DFT results

Q: What does PBEsol+U give for a sheet of CrOCl (-1% uniaxial strain in its plane, at right angles to a shortest lattice vector)?
A: The calculated E$_{gap}$ is 1.73 eV.

Q: What does r²SCAN+D3(BJ) give for C5H13N3O3 (P-1) (-2% biaxial strain in the (001) plane)?
A: The unit-cell edge length a is 6.287 Å, the lattice constant b is 6.543 Å, the lattice parameter c is 10.51 Å, the crystallographic density D$_x$ is 1.332 g/cm³, the average nearest-neighbor distance is 1.108 Å and the d$_{min}$(C–first shell) is 1.087 Å.
In the lab, C5H13N3O3 (P-1) shows a = 6.439, b = 6.765, c = 10.527 Å (single crystal, 120 K, single-crystal X-ray diffraction, on the paper's own axes).

Q: What does r²SCAN give for orthorhombic Pt5 W1 (Amm2)?
A: The atomic volume is 15.4 A^3/atom.

Task: estimate the evGW0@r²SCAN result for monoclinic ordered Rb$_2$Na$_{0.5}$Li$_{0.5}$BP$_2$ (Cm) (on the lattice of K4NaLiB2P4).
Answer: calculated E$_{gap}$ 3.25 eV

Task: estimate the GGA-PBEsol result for triclinic Ag2 Ca1 Ge1 S1 Se3 (P1).
Answer: atomic volume 23.3 A^3/atom

Q: What does GGA-PBEsol give for Zr2FeCo (P4/mmm)?
A: The DOS near E$_F$ (about ±0.2 eV) is 0.773 states/eV per atom, the Fermi-surface average of v$_F$ is 3.473 10⁵ m/s, the spin polarization near E$_F$ is 27.60 %, the largest local magnetic moment (spin contribution) is 0.727 μ_B, the MCA energy (positive for easy-axis anisotropy) is 0.002 meV atom⁻¹ and the magnetocrystalline anisotropy energy per unit volume (positive values favor an easy axis) is 0.019 MJ/m³.

Q: What does MACE-MPA-0 (machine-learned potential) give for orthorhombic Mn1 Ni5 (Cmmm)?
A: The formation energy from the elements is -0.07 eV/atom.

Task: estimate the GGA-PBEsol result for Hg3GeS2Se2 (Cmmm).
Answer: spectral reflectance at 589 nm 45.06 %, RI at 589 nm 3.886, RI at 193 nm 1.004 and extinction coefficient at 193 nm 1.665

Q: What does SevenNet-0 (machine-learned potential) give for monoclinic I2 Pb3 Se1 Te1 (Cm)?
A: The G$_{Hill}$ is 7.00 GPa, the modulus of elasticity (Hill average) is 17.09 GPa, the Voigt-Reuss-Hill Poisson ratio ν$_{VRH}$ is 0.221, the isotropic aggregate V$_P$ is 1.753 km/s, the polycrystalline transverse sound velocity is 1.050 km/s and the θ$_D$ from elastic constants is 100.8 K.

Task: estimate the r²SCAN+SOC result for orthorhombic Al4 Mo2 Nb1 Pt2 (C222) (at 4 GPa).
Answer: DOS near E$_F$ (about ±0.2 eV) 0.704 states/eV per atom

Task: estimate the MS-PBEl result for HfTi2Cu (P4/mmm).
Answer: atomic volume 16.9 A^3/atom

Q: What does GGA-PBEsol give for orthorhombic Co3 Mn1 Se2 Te2 (Cmm2)?
A: The atomic volume is 18.9 A^3/atom.

Task: estimate the GGA-PBEsol result for MgZnV2O6 (Amm2) (spins up-up-down).
Answer: net spin moment 0.07 Bohr magnetons per atom

Q: What does SCAN give for MgLaLuO4 (Aem2) (remark: doubtful: it includes the strain energy of another functional's geometry)?
A: The formation energy from the elements is -3.50 eV/atom.

Q: What does WC give for hexagonal Cu1 Se1 Tl1 (P6$_3$/mmc)?
A: The formation energy from the elements is -0.18 eV/atom.
As measured, Cu1 Se1 Tl1 (P4/nmm) has a formation enthalpy of -80.5 kJ/mol (298 K, EMF).

Task: estimate the BLYP result for ZrW2NbC4 (C2/m).
Answer: DOS near E$_F$ (about ±0.2 eV) 0.292 states/eV per atom